Calculated properties

- WTi3C4 (space group Amm2, #38): DFT (PBEsol) Debye characteristic temperature from elastic data 462.6 K
- SiSe2 (silicon diselenide) (space group C222, #21): r2SCAN+D3(BJ) mean atomic volume 24.7 A^3/atom; vs expt.: SiSe2 (Ibam): volume 28.25 Å³/atom (diffraction)
- Ti3C2 (space group C2/m, #12): DFT (r2SCAN) density of states within about 0.2 eV of the Fermi energy 0.406 states/eV per atom
- Ba2Ca6Zn3Ag (space group I4mm, #107): HISS density of states within about 0.4 eV of the Fermi energy 0.719 states/eV per atom, ΔE_mix vs. P4mm BaCa3Zn2 and P4mm BaCa3Ag2 -0.141 meV/atom
- Li2ZnSiS2Se2 (space group C2, #5): DFT (PBEsol) mean atomic volume 20.3 A^3/atom
- V4InGa (space group C2/m, #12): DFT (r2SCAN) density 7.260 g/cm^3, mean nearest-neighbour distance 2.569 angstrom, a-axis length 9.431 angstrom, unit-cell parameter b 3.157 angstrom, c 6.331 angstrom, conventional unit-cell parameter β 109.5 degrees
- TiNbGe4 (space group F222): hybrid DFT (HSE06) lowest q = 0 optical phonon frequency ν_opt (minus sign if imaginary) 99.50 1/cm
- CoPtSe4 (space group P2/m, #10), +3% axial strain along [010] at fixed cross-section: DFT (r2SCAN) density of states within about 0.2 eV of the Fermi energy 0.282 states/eV per atom
- LaCuOTe (lanthanum copper oxytelluride) (space group P4/nmm, #129), constrained to the AcCuOTe lattice: DFT (PBEsol) (remark: doubtful) static dielectric constant κ 25.5
- BiRhI6 (space group C2, #5): HSE06+D3(BJ) calculated lowest direct bandgap 2.001 eV, Hill-averaged shear modulus G_H 8.25 GPa, aggregate Young's modulus Y (VRH) 21.18 GPa, ν_H 0.284
- K2BaW2O8 (space group R-3m): HISS bulk modulus 36 GPa
- SrRhGa (space group P4/nmm): MACE-MPA-0 (machine-learned potential) lowest q = 0 optical phonon frequency ν_opt (minus sign if imaginary) 85.26 1/cm